At the DFT-LDA level, a (100)-oriented BaNiRuGe2 surface (I-4m2, no. 119) (d_slab = 4.0 Å) (remark: doubtful: it includes the strain energy of another functional's geometry) shows a surface energy of 1.46 J/m².

According to HSE06 hybrid DFT, In5GaSb6 (Cm, no. 8) has a calculated widest DOS gap near the Fermi level EF of 0.299 eV and a calculated occupied-unoccupied gap of 0.299 eV.

According to GGA-PBEsol, FeNi5Pt (Imm2, no. 44) has a crystallographic density Dx of 11.44 g/cm³, a mean NN distance of 2.435 Å, an a of 2.555 Å, a b-axis lattice constant of 3.493 Å, a lattice parameter c of 17.71 Å and an average bond length from Ni to its 12 closest atoms of 2.500 Å.

According to GGA-PBEsol, a neutral P-site vacancy (V_P) (4-fold site) in Mo2P3 (P-6m2, no. 187) (P-rich limit, 35-atom supercell) has an E_form of 3.13 eV.

According to r2SCAN meta-GGA, Ag incorporated on the Al sublattice (Ag_Al) (site 3 of 3) in RuAl6 (Cmcm, no. 63) (1 of 24 replaced) has a substitution energy of 0.49 eV.

According to TASK, D022 VPd3 has a N(E) within ~0.4 eV of EF of 0.870 states/eV per atom, a near-EF spin polarization of 46.78 % and a largest local spin magnetic moment μ_spin of 2.270 μ_B.

At the HSE06 hybrid DFT level, RbKPb2I6 (R3, no. 146) shows a calculated widest DOS gap near the Fermi level EF of 2.567 eV and a calculated occupied-unoccupied gap of 2.567 eV.

According to optB88-vdW, a freestanding sheet of NbMoSe4 has a N(E) within ~0.4 eV of EF of 0.559 states/eV per atom.

At the HSE06 hybrid DFT level, the (110) surface of Y2NiF8 (C2/m) (5.5 Å film) shows an ionization potential (IP) of 7.90 eV.

According to PET-OMAD-S (machine-learned potential), a neutral native Cu interstitial (Cu_i) in Sr2Au3CuGa4 (C222, no. 21) (30-atom supercell, referenced to the pure elements) (remark: doubtful) has an E_form of 1.08 eV.

At the SCAN+rVV10 level, RuAg2SOF4 (Cm, no. 8) shows a calculated bandgap energy of 0.36 eV.

At the GGA-PBEsol level, Fe6InGaB (P-6) shows a net magnetic moment μ of 1.48 μ_B/atom.

According to r2SCAN meta-GGA, a neutral N-site vacancy (V_N) (next to 2 Ca, 3 Hf and 1 Sc) in CaScHf2N4 (Imma, no. 74) (32-atom supercell, referenced to the pure elements) (remark: doubtful) has an E_form of 4.45 eV.

At the PET-OMat-S+D3(BJ) (machine-learned potential) level, a (100)-oriented CaPtH4 surface (Immm, no. 71) (d_slab = 11.6 Å) shows a surface energy of 0.78 J/m².

According to r2SCAN meta-GGA, a (001)-oriented Pd8InGa2 surface (Immm, no. 71) (d_slab = 12.1 Å) has a surface energy of 1.50 J/m².

At the r2SCAN meta-GGA level, Mn incorporated on the Co sublattice (Mn_Co) in CoCu2Al2 (I4mm, no. 107) (1 of 5 replaced) shows an a of 2.954 Å, a lattice parameter c of 14.22 Å, an average distance from the dopant site to its 14 nearest neighbors of 2.683 Å and a volume change per atom of 1.598 %.

At the BEEF-vdW level, Y8Cu5AuZn2 (I4/mmm, no. 139) (remark: doubtful: it includes the strain energy of another functional's geometry) shows a formation energy from the elements of -0.36 eV/atom.

According to HSE06 hybrid DFT, the (010) surface of GaAlSSe2 (Cc) (11.5 Å film) has a mean NN distance of 2.273 Å, a z_max − z_min of the slab's atomic positions of 10.05 Å and a smallest interatomic separation of 2.187 Å.

According to r2SCAN+D3(BJ), a (001)-oriented ScRu4Sn6 surface (I-42m, no. 121) (d_slab = 14.6 Å) has a surface energy of 1.83 J/m².

According to HSE06 hybrid DFT, Ta incorporated on the Zn sublattice (Ta_Zn) in zinc telluride (ZnTe) (P6_422, no. 181) (1 of 12 replaced) has an a of 4.264 Å, a lattice parameter c of 9.835 Å, an average distance from the dopant site to its 4 nearest neighbors of 2.880 Å and a volume change per atom of -0.602 %.

According to LDA+U, the (11-20) surface of BaMnPtO6 (P312) (7.7 Å film) (remark: doubtful: it includes the strain energy of another functional's geometry) has a surface energy of 1.26 J/m².

At the HISS level, the (010) surface of Au8CuGe2 (C2/m) (16.0 Å film) shows a calculated bandgap energy of 0.00 eV.

When GeSe2 (P21/c) is measured, the band gap is 2.74 eV (at an unstated temperature). At the HSE06 hybrid DFT level, GeSe2 (I-42d) shows a calculated widest DOS gap near the Fermi level EF of 2.576 eV and a calculated occupied-unoccupied gap of 2.576 eV.

According to r2SCAN meta-GGA, a neutral Y-site vacancy (V_Y) in YAuIn (P31m, no. 157) (periodic cell with 27 atoms) has an average displacement of first-nearest-neighbor atoms away from the defect site of -0.032 Å and a max. displacement of host atoms of 0.209 Å.

At the HSE06 hybrid DFT level, a (10-10)-oriented CaAg2In surface (P6_3/mmc, no. 194) (d_slab = 8.2 Å) shows a calculated bandgap energy of 0.00 eV.

At the GGA-PBEsol level, the (10-10) surface of NiWP2 (P63/mmc) (5.7 Å film) shows a work function Φ of 4.95 eV.

At the DFT-LDA level, a neutral Te-site vacancy (V_Te) (next to 3 Cd and 3 Pb) in Pb2CdTe3 (P-3m1, no. 164) (periodic cell with 24 atoms) shows a total magnetic moment per cell of 0.000 μ_B and a largest local spin magnetic moment μ_spin of 0.000 μ_B.

At the r2SCAN+SOC level, a (101)-oriented ScTi2Ru3 surface (P4/mmm, no. 123) (d_slab = 11.7 Å) shows a surface energy of 2.69 J/m².

At the HSE12s level, a sheet of P2S3 (Pmn21) (1 layer) shows a calculated Eg (direct) of 3.718 eV.

According to DFT-LDA, a (001)-oriented Ti4VN4 surface (I4/m, no. 87) (d_slab = 6.3 Å) has a net magnetic moment μ of 0.00 μ_B/atom.

At the r2SCAN+SOC level, BaCaPb4 (Pnma, no. 62) shows a formation energy from the elements of -0.55 eV/atom.

According to r2SCAN meta-GGA, AuAgSn2 (P2_1/m, no. 11) (remark: doubtful: it relaxed to a cell whose proportions differ from the given one's by over 8%) has a lowest optical phonon frequency at Γ (imaginary shown as negative) of 24.94 cm⁻¹.